Calculated properties

Calculations on NdFeO3 perovskite (at the r2SCAN+U geometry) with r2SCANh (remark: 4f levels left out) yield a computed band gap Eg of 3.10 eV. As measured, NdFeO3 (Pnma) has an optical gap of 2.06 eV (orthorhombic).
With r2SCAN+rVV10, corrected for spin-orbit coupling, we obtain for fluorite UO2 a computed band gap Eg of 0.28 eV. In the lab, it shows a band gap of 2.1 eV (fluorite (cubic), single crystal, spectroscopic ellipsometry).
With PBE0, we obtain for InSb2S4Cl (C2/m) a computed band gap Eg of 2.92 eV. When it is measured, the band gap is 1.8 eV (UV-vis diffuse reflectance).
With r2SCAN with spin-orbit coupling, we obtain for ilmenite NaBiO3 (r²SCAN-relaxed geometry) a computed band gap Eg of 1.75 eV. In the lab, it shows a band gap of 2.53 eV.
Calculations on Na2ZnGe2S6 (Cc) (on the r2SCAN structure) with r2SCANh yield a computed band gap Eg of 3.42 eV. When Na2ZnGe2S6 (Cc) is measured, the band gap is 3.25 eV.
With r2SCAN0, we obtain for cubic perovskite BaTiO3 a computed band gap Eg of 4.32 eV. As measured, BaTiO3 (Pm-3m) has a band gap of 3.41 eV (thermal gap from high-temperature equilibrium conductivity (above 600 C), conductivity minimum vs PO2).
With r2SCAN0, we obtain for NiNb2O6 (Pbcn) (on the r2SCAN+U structure) a computed band gap Eg of 5.43 eV. Measurements on it find a band gap of 2.2 eV (columbite-type orthorhombic).
Calculations on SnNb2O6 (C2/c) (on the r2SCAN structure) with PBEsol-1/2 yield a computed band gap Eg of 2.81 eV. As measured, it has an optical gap of 2.33 eV (roughly, with about 2.45 eV in most powders from a flux, at an unstated temperature, by diffuse reflectance).